DFT results

tetragonal MgTe3 (P-421m) by PBEsol → density 5.158 g/cm³, mean distance to the nearest neighbour 2.857 Å, lattice constant a 7.773 Å, lattice constant c 4.339 Å, mean distance from the Mg site to its 14 nearest neighbours 3.943 Å
m-hafnia by PBEsol → computed smallest direct gap 3.933 eV; vs experimental value: smallest direct gap 5.61 eV (monoclinic, powder, 300 K, diffuse reflectance)